DFT results

| compound | space group | case | theory | remark | result | experiment |
|---|---|---|---|---|---|---|
| Mg2Zn2STe3 | Pmm2 | +3% uniaxial strain along [100] | r2SCAN+D4 | - | theoretical band gap 1.71 eV | - |
| L1₂-ordered Pt3Ag | - | +1.6% [001] uniaxial strain | HSEsol | - | theoretical band gap 0.00 eV | - |
| cubic RbTaF6 | Fm-3m, No. 225 | - | vdW-DF-C09 | - | formation energy -3.46 eV per atom | - |
| monoclinic MgGeO3 | P2_1/m, No. 11 | - | rVV10 | - | formation energy -2.24 eV per atom | MgGeO3 (phase not stated): formation enthalpy -1208.3 kJ/mol (298 K) |
| orthorhombic TaBiV2O10 | Amm2, No. 38 | at the lattice parameters of TaNbV2O10 | PBEsol+U | doubtful | mean electronic relative permittivity 6.160; long-wavelength refractive index (mean over directions) 2.482 | - |
| Ti2N | Cmcm | - | GGA-PBEsol | without LO-TO splitting | highest zone-center phonon 639 cm⁻¹ | - |
| tetragonal ZrLiAg | P4/nmm, No. 129 | - | HSE | - | density of states within about 0.2 eV of the Fermi level 0.227 states/eV per atom | - |
| tetragonal Ti4IrAg | P4/mmm, No. 123 | - | r²SCAN | - | density of states within about 0.2 eV of the Fermi level 0.494 states/eV per atom | - |
| Li5AgCu4 | Cmmm | -2.25% uniaxial strain along [100] | LDA | - | volume 12.5 Å³ per atom | - |
| hexagonal LiCuSe | P-6m2, No. 187 | - | SevenNet-l3i5 (machine-learned potential) | - | volume 17.9 Å³ per atom | - |
| Al6As5N | P31m | - | r²SCAN | - | volume 20.1 Å³ per atom | - |
| cubic Sr2ZrMnO6 | Fm-3m, No. 225 | - | MS-B86bl | not the ground state | largest spin moment on one atom 2.734 μB | - |
| Zr4C3N | Cmmm | - | r²SCAN | - | formation energy -1.33 eV per atom | - |
| tetragonal Zr2TiSn | P4/mmm, No. 123 | - | GGA-PBEsol | - | formation energy -0.38 eV per atom | - |
| orthorhombic LaCo3Pd2 | Cmmm, No. 65 | - | HISS | - | density of states within about 0.2 eV of the Fermi level 0.284 states/eV per atom; spin polarisation near the Fermi level -6.05 %; largest spin moment on one atom 2.282 μB | - |
| Pd7Fe | Fm-3m | - | TM | - | density of states within about 0.2 eV of the Fermi level 1.167 states/eV per atom; spin polarisation near the Fermi level -48.78 %; largest spin moment on one atom 3.378 μB | - |
| tetragonal Cu2AgZn | P4/mmm, No. 123 | - | HSE | - | formation energy -0.02 eV per atom | - |
| monoclinic La4Al3PtGe4 | C2, No. 5 | - | BEEF-vdW | - | formation energy -0.78 eV per atom | - |
| GaAlPAs | R3m | - | r²SCAN | - | bulk modulus 81 GPa | - |
| orthorhombic Sb2SiO5 | Cmc2_1, No. 36 | - | MACE-MPA-0 (machine-learned potential) | without LO-TO splitting | highest zone-center phonon 998 cm⁻¹ | - |
| cubic V6WSn | Pm-3, No. 200 | - | HSE | - | formation energy -0.07 eV per atom | - |
| Ba5TeSe4 | Immm | - | GGA-PBEsol | - | transverse speed of sound in a polycrystal 2.046 km/s; elastic Debye temperature 204.3 K | - |
| hexagonal TaSi | P-6m2, No. 187 | - | r²SCAN | - | density of states within about 0.2 eV of the Fermi level 0.380 states/eV per atom; mean Fermi velocity 6.954 10⁵ m/s; Drude plasma energy (mean over directions) 5.985 eV; Drude plasma energy (in the basal plane) 6.144 eV; Drude plasma energy (along c) 5.653 eV; resistivity times mean free path, ρλ (mean over directions) 11.29 10⁻¹⁶ Ω m² | - |
| hexagonal RbICl2 | P6_3/mmc, No. 194 | - | HSE | doubtful: it includes the strain energy of another functional's geometry | formation energy -1.18 eV per atom | RbICl2 (Pnma): formation enthalpy -491.3 kJ/mol (powder, reaction calorimetry with aqueous silver nitrate) |